Calculated properties

| Formula | Space group | System | Theory | Remark | Result | expt. |
|---|---|---|---|---|---|---|
| cubic NbMn2Al | Fm-3m, no. 225 | spins alternating (110) planes | PBE | - | cell volume per atom 13.5 Å^3/atom | - |
| rhombohedral LaInSc2O6 | R32, no. 155 | - | LAK | - | calculated Eg (direct) 3.044 eV | - |
| orthorhombic PdNi3 | Cmmm, no. 65 | +0.5% uniaxial strain along [001] | PBE | - | DOS near EF (about ±0.2 eV) 1.677 states/eV per atom; spin polarization near the Fermi level -80.20 %; max. atomic spin moment ms 0.748 Bohr magnetons; strain energy Es 0.166 meV/atom; stress along the uniaxial loading direction (positive for tension) 0.974 GPa | - |
| trigonal PtCu | P3m1, no. 156 | +0.75% biaxial strain in the (0001) plane | MEAM (force field) | - | strain energy Es 1.373 meV/atom; mean in-plane stress σ∥ (positive = tensile) 2.127 GPa | - |
| zinc-blende GaP | F-43m, no. 216 | - | LAK | - | cell volume per atom 21.0 Å^3/atom | volume 20.24 Å³/atom (diffraction) |
| cubic CoSbS | P2_13, no. 198 | - | PBE | - | reciprocal of the direction-averaged inverse hole effective mass 0.502 m_e | - |
| monoclinic Sc2InAlN4 | Cm, no. 8 | - | RPBE | - | conduction-band effective mass 0.53 m_e | - |
| 2H-GaAs | - | - | PBE | - | elastic-constant Debye temperature TD 319.3 K | GaAs (zincblende, F-43m): Debye temperature 355 K |
| A15 Nb3Al | Pm-3n, no. 223 | +1% uniaxial strain along [110], other dimensions held | PBE | doubtful: the cells may differ in a second way, such as a distortion that only some of them made, so their differences needn't come from the stated change | ⟨dNN⟩ 2.671 Å; shortest bond length from Nb to its first coordination sphere 2.596 Å; d_max from Nb to its first coordination shell 3.249 Å | - |
| SnS | - | isolated sheet, -0.75% biaxial strain in its plane | PBEsol | - | ⟨dNN⟩ 2.557 Å; vertical distance between the top and bottom atoms 2.880 Å; shortest bond length from S to its first coordination sphere 2.557 Å; d_max from S to its first coordination shell 2.951 Å | - |
| tetragonal Zr2N | P4_2/mnm, no. 136 | +2.4% uniaxial strain along [001] | PBEsol | - | cell volume per atom 15.9 Å^3/atom | - |
| orthorhombic Zr3GeO8 | Pmmm, no. 47 | - | rigid-ion Morse (force field) | - | cell volume per atom 12.0 Å^3/atom | Zr3GeO8 (I-42m): volume 10.91 Å³/atom (diffraction) |
| orthorhombic Au3Sb2Sn | Cmmm, no. 65 | - | PET-OMat-S (machine-learned potential) | - | formation energy -0.02 eV/atom | - |
| trigonal VTeSe | P3m1, no. 156 | - | PBE+D3(BJ) | - | DOS near EF (about ±0.2 eV) 0.583 states/eV per atom; Fermi-surface average of vF 3.116 10⁵ m/s; spin polarization near the Fermi level 2.49 %; max. atomic spin moment ms 0.780 Bohr magnetons | - |
| orthorhombic LaCrGe2 | Cmcm, no. 63 | - | PBE | - | total magnetic moment per atom 0.85 μ_B/atom | - |
| orthorhombic TiHfO4 | Cmmm, no. 65 | +0.8% biaxial strain in the (001) plane | PBEsol | - | reciprocal of the direction-averaged inverse hole effective mass 2.131 m_e; strain energy Es 1.540 meV/atom; mean in-plane stress σ∥ (positive = tensile) 2.964 GPa | - |
| tetragonal YNi2Si2 | I4/mmm, no. 139 | +1.6% uniaxial strain along [100] | PET-OMat-S (machine-learned potential) | - | cell volume per atom 15.1 Å^3/atom | unstrained YNi2Si2 (I4/mmm): volume 14.97 Å³/atom (diffraction) |
| rhombohedral Li4AgCl5 | R-3m, no. 166 | - | LDA | - | cell volume per atom 16.4 Å^3/atom | - |
| m-HfO2 | - | at 7.5 GPa | PBE | - | cell volume per atom 11.3 Å^3/atom | HfO2 (P21/c) at ambient pressure: volume 11.53 Å³/atom (diffraction) |
| orthorhombic WMoN | Imma, no. 74 | +4.5% shear strain between [100] and [001] | r2SCAN | - | DOS near EF (about ±0.2 eV) 0.482 states/eV per atom | - |
| monoclinic GaAl3O6 | Pm, no. 6 | +0.8% biaxial strain in the (001) plane | GLLB-SC | - | calculated Eg (direct) 5.869 eV | GaAl3O6 (alloy, R-3c): band gap 7.88 eV (film, XPS energy-loss onset) |
| trigonal HfSnS3Se | P3m1, no. 156 | - | optB88-vdW | - | conduction-band effective mass 0.44 m_e | - |
| cubic perovskite LaTiO3 | - | - | LDA+U | - | DOS near EF (about ±0.2 eV) 0.381 states/eV per atom | - |
| rhombohedral GeSc2Se2Te2 | R3m, no. 160 | at 1 GPa | LDA | - | DOS near EF (about ±0.2 eV) 0.807 states/eV per atom | - |